C8H7IO (Cc): calculated and measured properties

Volume: experiment: 11.80 Å³/atom (173 K, diffraction) | calculated: r²SCAN+rVV10 11.14 Å³/atom